MnP-type NiSi(1 0 0) slab (#62), 13.0 Å slab / DFT-PBE / density of states within about 0.2 eV of the Fermi level: 0.451 states/eV per atom
Ti$_2$CN(11$\bar{2}$0) slab (#166), 8.9 Å slab / DFT (LDA) / mean distance to the nearest neighbour: 2.034 Å / distance between the film's outermost nuclei: 7.514 Å / shortest distance between two atoms: 1.975 Å
InTe (#160), 2D sheet, 2-layer / vdW-DF-cx / mean electron effective mass: 0.12 electron masses
BaSc$_2$ZrO$_6$ (#26) / DFT-PBEsol / volume: 13 Å³ per atom
Pb2RbAsBr2 (P-6m2) / DFT-r2SCAN / lattice constant a: 4.335 Å / lattice constant c: 12.44 Å / density: 6.026 g/cm³ / mean distance to the nearest neighbour: 3.200 Å / shortest distance between two atoms: 3.032 Å
NiPdGe$_2$ (#31) / PET-OMat-S (machine-learned potential) / bulk modulus: 122 GPa
rhombohedral Al$_4$C$_3$ (#166), substitutional N on the C site (N$_{C}$) (4-fold site), -1.5% (0001) epitaxial strain, dopant fraction 1/12 / PBE0 (remark: doubtful) / net spin moment of the cell: 0.000 μB / largest spin moment on one atom: 0.000 μB
MgIn2HfO6 (P-3m1), (11-20) surface, 5.2 Å film / DFT-r2SCAN / electron affinity: 3.5 eV
InGaAlAs$_3$(11$\bar{2}$0) slab (#156), 4.1 Å slab / DFT-PBEsol / mean distance to the nearest neighbour: 2.443 Å / distance between the film's outermost nuclei: 2.852 Å / shortest distance between two atoms: 2.404 Å
TaWMoS$_6$ (#8), neutral vacancy on the S sublattice (V$_{S}$) (site 4 of 6), pure-element reservoirs, 27-atom supercell / optB88-vdW (remark: doubtful: it includes the strain energy of another functional's geometry) / formation energy: 3.2 eV
Cd$_2$HgZn$_2$SeS$_4$ (#8) / Stillinger-Weber (force field) / bulk modulus: 70 GPa
GeSi2N4 (I-42d), neutral Si interstitial, 28-atom cell / DFT-PBE / largest shift of a host atom: 0.581 Å
ordered Rb$_2$S$_{0.5}$Te$_{0.5}$ (#166), neutral vacancy on the Rb sublattice (V$_{Rb}$) (4-fold site), pure-element reservoirs, 24-atom supercell / DFT-r2SCAN / formation energy: 3.0 eV
cuprite Cu$_2$O(1 1 1) slab, 9.8 Å slab / DFT-PBEsol / ionization potential: 4.8 eV [experiment: ionisation energy 5.78 eV ((111) face, 90 K, 6 eV laser photoemission)]
MnSnCl$_6$ (#146), 2D sheet, 2-layer / rev-vdW-DF2 / cleavage energy: 0.2 J/m²
WVN$_2$(10$\bar{1}$0) slab (#164), 7.3 Å slab / PET-MAD-S 1.6 (machine-learned potential) / surface energy: 2.4 J/m²
TiNbGe$_4$(1 1 0) slab (#22), 8.6 Å slab / DFT-PBEsol / surface energy: 2.0 J/m²
Nb$_2$O$_5$ (#59) / DFT-PBE / formation energy: -2.7 eV per atom [experiment: Nb2O5 (phase not stated): formation enthalpy -462.96 kcal/mol (298 K)]
In$_6$AlGaN$_8$ (#8) / PW91 / mean electron effective mass: 0.11 electron masses
Cs2SnBr2I4 (Imm2), (110) surface, 19.8 Å film / HSE06@PBE / ionization potential: 6.3 eV
AgPb (Pm-3m), (110) surface, 10.4 Å film / DFT-PBE / surface energy: 0.4 J/m²
gamma TiAl(1 1 0) slab, 17.9 Å slab / DFT-PBE / mean distance to the nearest neighbour: 2.803 Å / distance between the film's outermost nuclei: 15.91 Å / shortest distance between two atoms: 2.780 Å
Cd$_2$PI (#156) / DFT-PBEsol / formation energy: -0.2 eV per atom
diamond-cubic Ge (Fd-3m) / WC / Poisson's ratio (Hill average): 0.222 / longitudinal speed of sound in a polycrystal: 4.982 km/s / transverse speed of sound in a polycrystal: 2.977 km/s / elastic Debye temperature: 344.8 K [experiment: Poisson's ratio 0.278 (diamond cubic, 125 to 375 K), longitudinal speed of sound 5.41 km/s, transverse speed of sound 3.1 km/s (293 K), Debye temperature 375 K (0 K, from elastic constants)]
MnTe (Fm-3m), (110) surface, 5.9 Å film / DFT-PBEsol (remark: not the ground state) / work function: 4.1 eV [experiment: MnTe (P63mc): work function 4.2 eV (film, UPS)]
Ti4GeSi7 (C2) / DFT-r2SCAN / lattice constant a: 8.561 Å / lattice constant b: 8.283 Å / lattice constant c: 4.811 Å
ordered W$_{0.5}$Mo$_{0.5}$O$_3$ (#38), 2D sheet, 2-layer / DFT (LDA) (remark: doubtful) / work function: 8.3 eV
rock-salt ZnO(1 1 0) slab (#225), 10.7 Å slab / PBE+D3 / work function: 5.2 eV [experiment: ZnO (wurtzite, P63mc): work function 4.5 eV (nominal, varies with doping and surface)]
CoAg (R-3m), (11-20) surface, 4.0 Å film / DFT-PBEsol / density of states within about 0.2 eV of the Fermi level: 1.070 states/eV per atom / spin polarisation near the Fermi level: -69.80 % / largest spin moment on one atom: 1.918 μB
NiIn$_2$(1 0 1) slab (#140), 4.2 Å slab / DFT-PBE / calculated band gap: 0.0 eV
NbSi7C8 (P3m1), Ga substituting for Si (site 6 of 7), 14.3% Ga / DFT (LDA) / lattice constant a: 3.110 Å
Rh2SiGe (Pmc21) / DFT (LDA) / density of states within about 0.2 eV of the Fermi level: 0.350 states/eV per atom